First-principles data

ordered Sn$_{0.5}$Si$_{0.5}$O$_{2}$ (C2, No. 5), (100) biaxial strain, ε = -3%; HSE06@PBE; calculated lowest direct band-gap energy E$_{dir}$ 4.685 eV
Nb$_{2}$LiKO$_{6}$ (C2, No. 5), (001) biaxial strain, ε = +1.6%; HSE06@PBE; calculated lowest direct band-gap energy E$_{dir}$ 5.539 eV
rutile germanium oxide, (001) biaxial strain, ε = +1.6%; PBE0; calculated lowest direct band-gap energy E$_{dir}$ 3.688 eV; vs experimental value: unstrained GeO2 (rutile, P42/mnm): band gap = 4.68 eV
gallium monosulfide (P6$_{3}$mc, No. 186); LDA (VWN); calculated lowest direct band-gap energy E$_{dir}$ 1.301 eV; vs experimental value: GaS (P63/mmc): smallest direct gap = 2.8 eV (298 K, approximate one-photon absorption edge)
InSc$_{6}$YN$_{8}$ (C2/m, No. 12), under 9 GPa; AM05; calculated lowest direct band-gap energy E$_{dir}$ 0.283 eV
HfTiSi8C10 (Cm); GFN1-xTB (tight binding); calculated lowest direct band-gap energy E$_{dir}$ 0.791 eV
Li2BiSbO4 (Pmma); HSEsol; calculated lowest direct band-gap energy E$_{dir}$ 1.467 eV
indium(II) sulfide (C2/m, No. 12); HSE; calculated lowest direct band-gap energy E$_{dir}$ 2.142 eV; vs experimental value: InS (β, orthorhombic): smallest direct gap = 2.58 eV
zinc tin trioxide (R32, No. 155), under 5 GPa; PBE+D3(BJ); calculated lowest direct band-gap energy E$_{dir}$ 1.156 eV; vs experimental value: ZnSnO3 (R-3) at ambient pressure: optical gap = 3.7 eV (at an unstated temperature, by optical absorption)
lanthanum yttriate (P3m1, No. 156); WC; calculated lowest direct band-gap energy E$_{dir}$ 4.342 eV
Sn₄SSeTe₂ (P2/m), under biaxial strain of +3% in the (001) plane, other dimensions fixed; PBE0; calculated lowest direct band-gap energy E$_{dir}$ 0.663 eV
chalcopyrite magnesium silicon arsenide (I$\bar{4}$2d, No. 122); mBJ; calculated lowest direct band-gap energy E$_{dir}$ 1.898 eV; vs experimental value: band gap = 1.83 eV
WMoS4, sheet, -0.75% biaxial strain in its plane; GFN1-xTB (tight binding); calculated lowest direct band-gap energy E$_{dir}$ 1.866 eV
ZrP2S6 (Fdd2), +1.2% biaxial strain in the (100) plane; HSE06@PBE; calculated lowest direct band-gap energy E$_{dir}$ 3.230 eV
cubic gallium(III) nitride, [111] axis strained uniaxially by +0.75%; GW (G0W0 from LDA); calculated lowest direct band-gap energy E$_{dir}$ 2.703 eV; vs experimental value: unstrained GaN (zincblende, F-43m): band gap = 3.3 eV (0 K, direct)
ordered Ga$_{1.5}$Al$_{0.5}$O$_{3}$ (Cm, No. 8), under 9 GPa; GGA-PBEsol; calculated lowest direct band-gap energy E$_{dir}$ 3.027 eV; vs experimental value: Ga1.5Al0.5O3 (alloy, monoclinic beta, C2/m): band gap = 5.15 eV (film, XPS energy loss onset)